Calculated properties

hcp aluminium (space group P6₃/mmc, hexagonal), starting from hexagonal close packing; r²SCAN (remark: doubtful); average v_F 15.04 10⁵ m/s
MnTe (space group P63/mmc), at 1 GPa; WC; average v_F 3.211 10⁵ m/s; max. atomic spin moment m_s 3.766 Bohr magnetons [expt.: MnTe (P63/mmc): ordered moment = 4.62 μB (for Mn, at 2 K, by neutron diffraction, on a single crystal)]
CdAu2Sn (space group F-43m), on the lattice of CdZn2Sn; PBEsol; average v_F 11.38 10⁵ m/s
L12 Pt₃Ga; PBE (remark: doubtful); average v_F 3.394 10⁵ m/s
ZrVN2 (space group P-6m2); LDA (VWN) (remark: doubtful); average v_F 3.096 10⁵ m/s
γ-titanium monohydride (space group P4₂/mmc, tetragonal), -2.4% biaxial strain parallel to (001); PBEsol; average v_F 2.541 10⁵ m/s; mean biaxial stress (tension positive) -5.222 GPa
Mg₃Sb (space group Pm3̄m, cubic); PBEsol (remark: doubtful); average v_F 8.728 10⁵ m/s
Nb₂AsP (space group Imm2, orthorhombic), +1% biaxial strain parallel to (100); PBE+SOC (remark: doubtful: the k-mesh, or the interpolation on it, may be too coarse); average v_F 3.217 10⁵ m/s
NbWMo (space group P3m1, trigonal), (0001) biaxial strain, ε_∥ = -3%, ε_⊥ = 0; SCAN; average v_F 8.367 10⁵ m/s; ΔE vs. the undeformed cell 57.27 meV atom⁻¹; mean biaxial stress (tension positive) -20.23 GPa
hcp lanthanum metal, +2% biaxial strain parallel to (0001); revPBE+SOC; average v_F 3.660 10⁵ m/s
HfZrN₂ (space group P6̄m2, hexagonal), +3% biaxial strain parallel to (112̄0); PBEsol (remark: doubtful); average v_F 4.667 10⁵ m/s
Eu2HgAl (space group Fm-3m); r²SCAN; average v_F 2.279 10⁵ m/s; max. atomic spin moment m_s 6.502 Bohr magnetons